Calculated properties

GaAl3P4 (Pmm2), Zn incorporated on the Al sublattice (Zn_Al) (site 1 of 2), on 1 of 12 sublattice sites; HSE06 hybrid DFT; calculated largest Eg near the Fermi energy: 2.187 eV; calculated gap between the highest occupied and lowest unoccupied levels: 0.000 eV
HfTiSnSe2S4 (Cm); HSE06+D3; mass density: 5.022 g/cm3; mean nearest-neighbor separation: 2.489 Å; lattice constant a: 13.92 Å; unit-cell edge length b: 3.607 Å; lattice parameter c: 8.664 Å; β angle of the conventional unit cell: 106.3 degrees
Na2CS3 (C2/c), Zn incorporated on the Na sublattice (Zn_Na), on 1 of 12 sublattice sites; vdW-DF2 (remark: doubtful: it includes the strain energy of another functional's geometry); energy of substitution: 2.21 eV
BaSr3RhAu (Pmm2); r2SCAN meta-GGA; E_form: -0.38 eV/atom
Ge2Bi3SbTe8 (Cm); r²SCAN+rVV10 (remark: doubtful); electron band mass: 0.20 mₑ
tetradymite-type Bi2Te2Se, Si incorporated on the Bi sublattice (Si_Bi), on 1 of 14 sublattice sites; optB88-vdW; energy of substitution: 1.47 eV
PtCuZn3 (C2/c), Cd incorporated on the Cu sublattice (Cd_Cu), on 1 of 6 sublattice sites; PET-OMAD-S (machine-learned potential); energy of substitution: 0.46 eV
K2NaRhH6 (P-3m1); HSE06 hybrid DFT; calculated largest Eg near the Fermi energy: 4.473 eV; calculated gap between the highest occupied and lowest unoccupied levels: 4.473 eV
Np (P4/nmm), (100) facet, 4.6 Å slab; r2SCAN meta-GGA; workfunction: 3.47 eV
Cs2ScCoBr6 (P-3m1); MACE-MPA-0+D3(BJ) (machine-learned potential); volume: 32.0 Å³/atom
Ga5AlP4As2 (Cm), (010) facet, 5.8 Å slab; HISS+SOC; VBM depth below vacuum: 6.15 eV
Au8CuGe2 (C2/m), (010) facet, 10.6 Å slab; HSE06 hybrid DFT (remark: doubtful: it includes the strain energy of another functional's geometry); specific surface energy: 0.81 J m-2
BaTiO3 (C2/m), (001) facet, 6.0 Å slab; GAM; VBM depth below vacuum: 5.38 eV
K2ZnTe2 (C2/c), neutral vacancy on the Zn sublattice (V_Zn), cell size N_atoms = 30; DFT (PBEsol) (remark: doubtful: the moment doesn't fit the electron count, so bands are partly filled on this k-mesh); net magnetic moment of the simulation cell (spin only): 1.777 μ_B; maximum spin magnetic moment on a single atom: 0.231 μ_B
Zr2ZnC (Cmcm); BEEF-vdW; density of states within about 0.2 eV of the Fermi energy: 0.471 states/eV per atom
zircon LuVO4; HSE06 hybrid DFT; volume: 12.9 Å³/atom; vs measured: volume 12.80 Å³/atom (298 K, diffraction)
Cd4Zn4Se7Te (Pm), In incorporated on the Zn sublattice (In_Zn) (site 4 of 4), on 1 of 8 sublattice sites; r2SCAN meta-GGA (remark: doubtful: the moment doesn't fit the electron count, so bands are partly filled on this k-mesh); net magnetic moment of the simulation cell (spin only): 0.667 μ_B; maximum spin magnetic moment on a single atom: 0.145 μ_B
Ta2Pd9Ni (P4/mmm), neutral vacancy on the Ni sublattice (V_Ni), 48-atom cell, μi = μi(pure element); r²SCAN+rVV10 (remark: doubtful: it includes the strain energy of another functional's geometry); ΔEf: 0.60 eV
BaTiAsPO8 (P3); EV93; reciprocal of the direction-averaged inverse hole effective mass: 3.292 mₑ
PbZnTe2 (R3m), ultrathin sheet, 2 ML; MACE-MPA-0+D3(BJ) (machine-learned potential); cleaving energy: 0.33 J m-2
LaGa2Si2 (P-3m1), (10-11) facet, 13.0 Å slab; mBEEF; workfunction: 3.87 eV
Mg2IrCuO6 (R3), neutral Cu vacancy, 40-atom cell; r²SCAN+SOC; density of states within about 0.4 eV of the Fermi energy: 0.526 states/eV per atom
NbWMo2 (F-43m), (110) surface, 9.0 Å film; r²SCAN+SOC; specific surface energy: 3.01 J m-2
ZrTi2SiO8 (Cmmm), neutral vacancy on the O sublattice (V_O) (next to 1 Si and 2 Ti), cell size N_atoms = 48; DFT (PBEsol); net magnetic moment of the simulation cell (spin only): 0.000 μ_B; maximum spin magnetic moment on a single atom: 0.325 μ_B